Computed values

Crystal; Space group; Case; measured; Functional; Calculated VBM–CBM gap [eV]
Lu2BiSbO6; R3, No. 146; +1% biaxial strain in the (0001) plane, other dimensions held; -; SCAN0; 5.0
ZnHg4Te5; R3m; -; -; LDA; 0.0
Ca2Zn3CdSe2Te4; C2, No. 5; -; -; DD-r2SCANH; 2.3
SrScPd2Al; I-4m2, No. 119; -; -; r²SCAN; 0.0
CaHgI2; R-3m, No. 166; +4.5% biaxial strain in the (11-20) plane; -; HSE06; 4.2
ilmenite-type MnNiO3; R-3; -2% biaxial strain in the (0001) plane; MnNiO3 (rhombohedral, R-3): band gap = 2.2 eV (nanostructure, UV-visible absorption); MGGAC; 2.2
SnSi2; I41/amd, No. 141; -1.5% biaxial strain in the (001) plane; -; HSE06; 0.7
BaMgAlSn2; I-4m2, No. 119; -; -; PBEsol; 0.0
Ba6Bi3IBr2; C2/m, No. 12; on the lattice of Sr6Bi3IBr2; -; ωB97X; 4.6
SnSiGe2; P3m1, No. 156; +3% biaxial strain in the (0001) plane, other dimensions held; -; r²SCAN; 0.0
Ti4AlAsN2; P-6m2, No. 187; -; -; HISS; 0.0
MgGeP2; I-42d, No. 122; +2.4% uniaxial strain along [001], other dimensions held; unstrained MgGeP2 (sphalerite, F-43m): band gap = 2.0 eV; r2SCAN+D3(BJ); 1.8
VFeCoGe; F-43m, No. 216; on the lattice of VFeCoSi; -; PBEsol+DMFT; 0.0
Nb6InSn; Pm-3, No. 200; -; -; OFR2; 0.0
TiNiAl2; Cmcm; on the lattice of ScNiAl2; -; r²SCAN; 0.0
B11 TiAu; P4/nmm; +2.4% uniaxial strain along [001], other dimensions held; -; HISS; 0.0